DFT results

When BaGdPd4Si4 [P4/mmm] is calculated with r2SCAN, the average volume per atom is 19.2 Å3/atom.
When TiCu₃CsSe₄ [P2₁/m] is calculated with r2SCAN+rVV10, the average volume per atom is 24.0 Å3/atom.
When ThSe [Fm-3m] is calculated with r2SCAN, the average volume per atom is 26.2 Å3/atom. In experiments on it, the volume is 25.35 Å³/atom (diffraction).
When LaBa₂KF₈ [I4/mmm] is calculated with r2SCAN, the average volume per atom is 18.5 Å3/atom.